DFT results

Formula & Symmetry & System & experimental value & Functional & Remark & Result \\
\hline
TiNiAl$_{2}$ & Pmc2$_{1}$, no. 26 & - & - & EAM (force field) & - & V/N 15.8 A^3/atom \\
ZnSnPAs & I2$_{1}$2$_{1}$2$_{1}$, no. 24 & - & - & r²SCAN & - & ΔE$_{f}$ -0.26 eV atom⁻¹ \\
ZrSi$_{5}$C$_{6}$ & P3m1, no. 156 & - & - & GGA-PBE & - & V/N 11.4 A^3/atom \\
β-CuSe & - & ε$_{biax}$ = +0.8% in the (001) plane & - & GGA-PBEsol & - & DOS within ~0.4 eV of E$_{F}$ 0.373 states/eV per atom; energy relative to the unstrained structure 1.148 meV per atom \\
Zr3O & P6322 & -1% uniaxial strain along [11-20] & unstrained Zr3O (R-3c): volume 17.83 Å³/atom (diffraction) & GGA-PBE & - & V/N 18.0 A^3/atom \\
PbRuO$_{3}$ & Pm$\bar{3}$m, no. 221 & using the BaRuO$_{3}$ cell parameters & unstrained PbRuO3 (orthorhombic perovskite Pbnm, Pnma): bulk modulus 189.8 GPa (powder, 300 K, synchrotron XRD in diamond anvil cell) & GGA-PBE & doubtful & bulk modulus B 136 GPa \\
Nb$_{3}$Al$_{5}$ & Pmmm, no. 47 & - & - & PET-OMAD-S (machine-learned potential) & - & ΔE$_{f}$ -0.33 eV atom⁻¹ \\
AlSe & C2/m, no. 12 & - & - & r2SCAN+D3(BJ) & doubtful & V/N 26.2 A^3/atom \\
SiZr2TiO8 & C2/m & - & - & MACE-MPA-0 (machine-learned potential) & - & ΔE$_{f}$ -3.13 eV atom⁻¹ \\
CuAu-ordered Ga$_{0.5}$Al$_{0.5}$N & P$\bar{4}$m2, no. 115 & - & - & PET-MAD-S 1.6 (machine-learned potential) & - & V/N 10.9 A^3/atom \\
ordered InCl$_{0.5}$I$_{0.5}$ & Amm2, no. 38 & under uniaxial strain of +1.5% in the [010] direction & - & DFT-LDA & - & directional harmonic mean hole mass ⟨1/m$_{h}$*⟩⁻¹ 0.226 m_0; energy relative to the unstrained structure 0.340 meV per atom; uniaxial stress (tension positive) 0.239 GPa \\
YSc$_{4}$GaN$_{6}$ & Cmmm, no. 65 & ε$_{biax}$ = +1.6% in the (010) plane & - & r2SCAN+rVV10 & - & V/N 11.9 A^3/atom \\
Ba$_{3}$WO$_{6}$ & R$\bar{3}$, no. 148 & ε$_{biax}$ = +1.6% in the (0001) plane & - & GGA-PBEsol & doubtful & directional harmonic mean hole mass ⟨1/m$_{h}$*⟩⁻¹ 4.135 m_0 \\
Mn6WO12 & R-3 & - & - & PBE+U & - & ΔE$_{f}$ -2.01 eV atom⁻¹ \\
Ta$_{2}$O$_{5}$ & Cmmm, no. 65 & uniaxially strained by +3% along [100], zero transverse strain & - & GGA-PBE & doubtful & electron band mass 0.42 m_0 \\
Al8Te2Se5S & Pm & +3% uniaxial strain along [100] & - & PBE+D3(BJ) & - & electron band mass 0.44 m_0 \\
LuCr4Mn3O12 & Im-3 & - & - & PBE+U & - & ΔE$_{f}$ -2.42 eV atom⁻¹ \\
H2CoO2 & P-3m1 & -1.6% biaxial strain in the (0001) plane & - & optB88-vdW & - & spin polarization near the Fermi level -99.92 %; largest on-site spin moment 2.611 μB; energy relative to the unstrained structure 1.276 meV per atom; average in-plane stress (σ$_{xx}$ + σ$_{yy}$)/2 (tensile > 0) -2.671 GPa \\
Mn$_{2}$S$_{3}$ & R$\bar{3}$c, no. 167 & - & - & rSCAN & not the ground state & largest on-site spin moment 3.864 μB \\
Ga6Te3Se2S & - & sheet & - & GGA-PBE & doubtful & electron affinity 4.42 eV \\
BiSb$_{3}$Pb$_{4}$O$_{14}$ & R$\bar{3}$m, no. 166 & - & - & MACE-MPA-0+D3(BJ) (machine-learned potential) & - & Hill shear modulus 57.24 GPa; isotropic Young's modulus in the Voigt–Reuss–Hill (VRH) scheme 149.8 GPa; elastic stiffness coefficient c$_{11}$ 203.3 GPa; elastic stiffness coefficient c$_{12}$ 90.77 GPa; elastic stiffness coefficient c$_{13}$ 96.00 GPa; elastic stiffness coefficient c$_{33}$ 202.4 GPa \\
HfTaSnS$_{6}$ & P3m1, no. 156 & at a pressure of 2 GPa & - & PBE+SOC & - & DOS within ~0.2 eV of E$_{F}$ 0.249 states/eV per atom \\
Sc$_{4}$Ga$_{3}$PN$_{8}$ & Pm, no. 6 & - & - & PET-OMAD-S (machine-learned potential) & - & lowest zone-centre optic mode frequency (negative when imaginary) 95.90 cm⁻¹ \\
Sc3InAl4N8 & R-3m & - & - & GGA-PBE & - & electron band mass 0.46 m_0 \\